We ran HSE06 on BrCuN (P-3m1) and found that its calculated direct band gap is 3.32 eV.
We ran r2SCAN, of the electrons alone, at long wavelengths on MnPSi (Aea2) and found that its index of refraction (n) is 4.659 and its birefringence is 0.315.
When AlB4MoTc3 (Pmm2) is calculated with HSE06, the net spin moment is 0.00 μB per atom.
We ran PBEsol, quasi-harmonic to first order on RhSb3 (Im-3) and found that its mean linear CTE (300–1000 K, PBEsol) is 7.3 10⁻⁶/K, its PBEsol coefficient of linear thermal expansion (CLTE) at 300 K, averaged over the three axes is 6.9 10⁻⁶/K, its average Grüneisen parameter at 300 K (PBEsol) is 1.30 and its isochoric thermal pressure coefficient at 300 K calculated with the PBEsol functional is 2.07 MPa/K. Measurements on it find a linear thermal expansion coefficient of 12.7 10⁻⁶/K (skutterudite).
We ran HSE06 on scheelite LuO4P and found that its calculated direct band gap is 7.91 eV. Measurements on LuO4P (I41/amd) find an optical gap of 8.6 eV (host exciton creation energy).
When AlInO6Te (R3) is calculated with HSE06, the calculated direct band gap is 4.00 eV, the ρ_calc is 5.70 g/cm^3 and the energy above the convex hull of competing phases is 72 meV/atom.
We ran r2SCAN on GeLa (Cmcm) and found that its ρ_calc is 6.50 g/cm^3 and its cohesion energy is 4.83 eV per atom.
When LaCd2SbO6 (Pc) is calculated with r2SCAN, the CBM effective mass is 0.31 m₀.
When Ba5Ca3FNb9O26 (Cm) (no spin) is calculated with r2SCAN, the ρ_calc is 5.70 g/cm^3, the cohesion energy is 6.49 eV per atom and the electronic DOS g(EF) is 0.127 per eV per atom.
When Bi2CHf2Na2 (I4/mmm) is calculated with HSE06 with spin-orbit coupling, the HSE06 band gap including spin–orbit coupling is 0.00 eV.
We ran r2SCAN with independent particles and HSE06's gap, at long wavelengths on KGa3 (I-4m2) (gap: HSE06, wavelength: 1550, thickness: 500) and found that its index of refraction n(λ → ∞) at the independent-particle level is 4.99 and its zero-frequency birefringence at the independent-particle level is 0.588.
We ran r2SCAN+rVV10 on BNa3P2 (P2_1/c) and found that its ΔEf is -0.46 eV per atom.
When Sc(CN2)F (Amm2) is calculated with HSE06, the calculated direct band gap is 4.06 eV, the ρ_calc is 2.73 g/cm^3 and the energy above the convex hull of competing phases is 139 meV/atom.
When Ga2N4TiZn (I-42m) is calculated with r2SCAN, the volume per atom is 11.7 Å^3/atom.
We ran r2SCAN on HKSn2 (P3m1) and found that its ΔEf is -0.20 eV per atom.
When Cs2TlBi (Fm-3m) is calculated with r2SCAN+rVV10, the lowest optical phonon frequency is -30 1/cm and the highest phonon frequency at Γ with the non-analytical term correction is 76 1/cm.
We ran r2SCAN+D4 on FOSb (R3) and found that its calculated direct band gap is 3.93 eV.
When AsO4P (Cm) is calculated with r2SCAN, the ρ_calc is 3.60 g/cm^3, the energy above the convex hull of competing phases is 22 meV/atom and the cohesion energy is 4.79 eV per atom.
We ran r2SCAN, averaged at 300 K on CdO6Si2Zn (C2/c) and found that its average hole effective mass is 3.07 m₀.
When BiCaNaSe3 (Cm) is calculated with r2SCAN+rVV10, the ρ_calc is 5.37 g/cm^3, the energy above the convex hull of competing phases is 22 meV/atom and the cohesion energy is 3.66 eV per atom.
We ran r2SCAN+rVV10 on Zn2(NH2)F3 (P2221) and found that its ΔEf is -1.59 eV per atom.
When CdO6SrTe2 (P1) is calculated with r2SCAN, the volume per atom is 16.0 Å^3/atom.
When CuPt2S4 (P2/m) is calculated with r2SCAN, the volume per atom is 17.9 Å^3/atom.
When LiBr3·2H2O (P1) is calculated with r2SCAN+rVV10, the volume per atom is 16.6 Å^3/atom.
When CuHg3I3Te2 (P1) is calculated with r2SCAN+rVV10, the ΔEf is -0.24 eV per atom.
When Zr2P3S (P4mm) is calculated with r2SCAN+rVV10, the volume per atom is 16.9 Å^3/atom.
When MoTc2Zr (Fm-3m) is calculated with r2SCAN, the ΔEf is -0.26 eV per atom.
We ran PBEsol on AcAs2Ru2 (I4/mmm) and found that its logarithmic average phonon frequency ω_log is 10.1 meV, its intrinsic London penetration depth is 63 nm, its clean-limit coherence length is 106 nm, its Fermi-surface variation of the superconducting energy gap Δ is 80 % and its λ⟨ω²⟩ is 154 meV².
We ran r2SCAN+U, at 0 K, by one route on F6FeTl3 (Fm-3m) and found that its Ps is 0.0 μC/cm2.
When OV (Pmmn) is calculated with r2SCANh, the ΔEf is -2.53 eV per atom. In experiments on OV (face-centred cubic, Fm-3m), the formation enthalpy is -431.8 kJ/mol (298 K).
When Mo2AlB2 (P4/mbm) is calculated with r2SCAN, the volume per atom is 10.8 Å^3/atom.
When ErO6Sc3 (Pcca) is calculated with PBEsol (remark: 4f levels left out), the calculated direct band gap is 4.03 eV.